Computed values

Task: estimate the r2SCAN result for Ni2Al3 in P-3m1.
Answer: heat of formation -0.64 eV per atom
Experimentally, it has a formation enthalpy of -282.4 kJ/mol (hexagonal, 298 K).

Task: estimate the RPBE on r²SCAN geometries result for PtAl2 in Fm-3m.
Answer: heat of formation -0.88 eV per atom
In experiments on PtAl2 (Fm-3m), the formation enthalpy is -252 kJ/mol (quoted from the de Boer and Pretorius compilations).